Computed values

Task: estimate the DFT (r2SCAN) result for Pt<sub>2</sub>V [Cmcm].
Answer: ΔH<sub>f</sub> -0.57 eV per atom
Measurements on Pt2V (Immm) find a formation enthalpy of -111.6 kJ/mol (direct synthesis calorimetry at 1473 K).